We ran evGW@r2SCAN on K4CuAgSbBi (Cm) and found that its theoretical band gap E$_{g}$ is 1.97 eV.
We ran PBEsol+DMFT on SeV (P6$_{3}$/mmc) (-2.4% isotropic strain within the (10$\bar{1}$0) plane) (remark: not the ground state) and found that its theoretical band gap E$_{g}$ is 0.61 eV.
When Mo$_{2}$Se$_{4}$Te$_{2}$W (P3m1) (+2.4% [11$\bar{2}$0] uniaxial strain) is calculated with HSE06+D3, the theoretical E$_{g}$^dir is 0.979 eV, the harmonic mean of the directional hole effective masses is 0.637 m_e, the E(ε) − E(0) is 6.138 meV per atom and the longitudinal stress in uniaxial tension (+) or compression (−) is 3.677 GPa.
We ran DFT-r2SCAN on MgMnSi (P4/nmm) (+1.2% [001] uniaxial strain) and found that its electronic DOS in a window of about ±0.2 eV centered on the Fermi energy is 0.515 states/eV per atom, its spin polarisation of the electronic states near the Fermi level is -24.03 % and its maximum local spin moment is 2.636 Bohr magnetons.
When GeLa$_{3}$S$_{2}$ (C2/c) is calculated with PET-OMAD-S (machine-learned potential), the ΔH$_{f}$ is -1.69 eV per atom.
When C$_{10}$H$_{6}$N$_{2}$O$_{4}$ (P$\bar{1}$) (P = 3 GPa) is calculated with r2SCAN+D3(BJ), the cell parameter a is 6.643 Å, the lattice parameter b is 7.133 Å, the lattice constant c is 8.882 Å, the theoretical density is 1.918 g cm⁻³, the avg. NN distance r$_{NN}$ is 1.174 Å and the shortest N–neighbor distance in the first coordination shell is 1.222 Å.
When SrAg2SeTe (P3m1) (+1.5% biaxial strain in the (10-10) plane) is calculated with DFT-HSE06, the lattice constant c is 7.600 Å, the theoretical density is 6.099 g cm⁻³, the avg. NN distance r$_{NN}$ is 2.882 Å, the shortest Te–neighbor distance in the first coordination shell is 2.861 Å, the distance from Te to its farthest first-shell neighbor is 2.872 Å and the strain perpendicular to the (10$\bar{1}$0) plane is -1.259 %.
We ran DFT-PBEsol on InAl4As4Sb (I-4m2) (+2.4% biaxial strain in the (001) plane, other dimensions held) and found that its electron effective mass is 0.06 m_e.
We ran DFT-PBEsol on La$_{2}$Mn$_{3}$Si$_{4}$Zn (P$\bar{4}$m2) and found that its ΔH$_{f}$ is -0.54 eV per atom.
When LuO$_{3}$Sc (R3m) is calculated with DFT-r2SCAN, the theoretical E$_{g}$^dir is 3.811 eV.
When Hg$_{2}$Mg$_{2}$Se$_{5}$Zn (Imm2) (in the unit cell of Mg$_{2}$Cd$_{2}$ZnSe$_{5}$) is calculated with DFT-HSE06, the theoretical band gap E$_{g}$ is 1.63 eV.
We ran Stillinger-Weber (force field) on Cd2HgSSe2 (Cmc21) (remark: without LO-TO splitting) and found that its maximum zone-center phonon frequency (no LO-TO splitting) is 350 1/cm.
We ran DFT-HSE06 on BeCl$_{6}$GeKNa (R3) (-2% isotropic strain within the (0001) plane) and found that its cell volume per atom is 29.1 Å³/atom.
When Ba$_{3}$HfO$_{9}$Ti$_{2}$ (Amm2) (-0.75% isotropic strain within the (010) plane) is calculated with PET-OMat-S (machine-learned potential), the E(ε) − E(0) is 1.394 meV per atom and the average in-plane normal stress (+ tensile, − compressive) is -2.177 GPa.
When Ga$_{2}$N$_{5}$Sc$_{2}$Y (I4/mmm) (in the unit cell of YSc$_{2}$In$_{2}$N$_{5}$) is calculated with DFT-PBEsol, the electronic DOS in a window of about ±0.2 eV centered on the Fermi energy is 0.058 states/eV per atom.
We ran MS-B86bl on Ba2CuP2 (Cmc21) (remark: doubtful: it includes the strain energy of another functional's geometry) and found that its ΔH$_{f}$ is -0.78 eV per atom.
When In$_{3}$Pu (P4/mmm) (+1.6% isotropic strain within the (001) plane) is calculated with DFT-HSE06 (remark: not the ground state), the electronic DOS in a window of about ±0.4 eV centered on the Fermi energy is 0.412 states/eV per atom and the maximum local spin moment is 4.970 Bohr magnetons.
When VPdS2 (P-6m2) is calculated with RPA@r2SCAN, the ΔH$_{f}$ is -0.84 eV per atom.
When matlockite-type CaClF is calculated with DFT-r2SCAN, the cell volume per atom is 17.1 Å³/atom. In experiments on it, the volume is 17.23 Å³/atom (diffraction).
When FePSe (P2$_{1}$/c) is calculated with DFT-r2SCAN (remark: doubtful: the gap is so narrow that the bands may be inverted), the electron effective mass is 1.75 m_e.
We ran r2SCAN+D3(BJ) on HfS$_{3}$SeTa (Cm) and found that its theoretical density is 6.919 g cm⁻³, its avg. NN distance r$_{NN}$ is 2.502 Å, its cell parameter a is 13.42 Å, its lattice parameter b is 3.501 Å, its lattice constant c is 6.099 Å and its conventional unit cell angle β is 116.4 deg.
We ran DFT (LDA) on AsCa$_{4}$ClSe$_{2}$ (I4/mmm) (remark: doubtful) and found that its harmonic mean of the directional hole effective masses is 0.460 m_e.
When AsBa$_{4}$Se$_{3}$ (Pm$\bar{3}$m) is calculated with DFT-r2SCAN, the ΔH$_{f}$ is -2.02 eV per atom.
When Cu$_{3}$Se$_{2}$ (R32) is calculated with SCAN+rVV10, the electronic DOS in a window of about ±0.2 eV centered on the Fermi energy is 0.830 states/eV per atom.
When Ti3C2Si (P63/mmc) (at 3 GPa) is calculated with DFT-r2SCAN, the cell parameter a is 3.052 Å, the lattice constant c is 17.60 Å, the theoretical density is 4.579 g cm⁻³, the avg. NN distance r$_{NN}$ is 2.196 Å, the shortest Si–neighbor distance in the first coordination shell is 2.679 Å and the distance from Si to its farthest first-shell neighbor is 2.679 Å. Measurements on Ti3C2Si (P63/mmc) at ambient pressure find a density of 4.53 g/cm³ (ceramic). Measurements on Ti3C2Si (Ti3C2Si type, P63/mmc) at ambient pressure find a = 3.068, c = 17.67 Å.
When Se$_{2}$Sn (P6$_{3}$/mmc) is calculated with DFT (LDA), the ΔH$_{f}$ is -0.18 eV per atom. When Se2Sn (P-3m1) is measured, the formation enthalpy is -124.7 kJ/mol (298 K).
When Mg$_{2}$N$_{4}$SiSn (I$\bar{4}$) is calculated with DFT-PBEsol (remark: without LO-TO splitting), the maximum zone-center phonon frequency (no LO-TO splitting) is 768 1/cm.
When Heusler Co$_{2}$FeSi is calculated with DFT-PBEsol, the cell volume per atom is 10.7 Å³/atom.
We ran DFT-r2SCAN on RbVP2O8 (C2/m) and found that its cell volume per atom is 14.4 Å³/atom. As measured, RbVP2O8 (P21/c) has a volume of 14.31 Å³/atom (diffraction).
When F$_{6}$NaSb (Fm$\bar{3}$m) is calculated with DFT (LDA), the theoretical band gap E$_{g}$ is 4.59 eV.
We ran GW (G0W0@r2SCAN) on 4H-SZn (P6$_{3}$mc) and found that its theoretical band gap E$_{g}$ is 3.57 eV. Measurements on SZn (P63mc) find a band gap of 3.85 eV (4H).
When CsPdSe$_{2}$Tl (Imm2) is calculated with DD-RSH-CAM+SOC, the theoretical E$_{g}$^dir is 1.456 eV.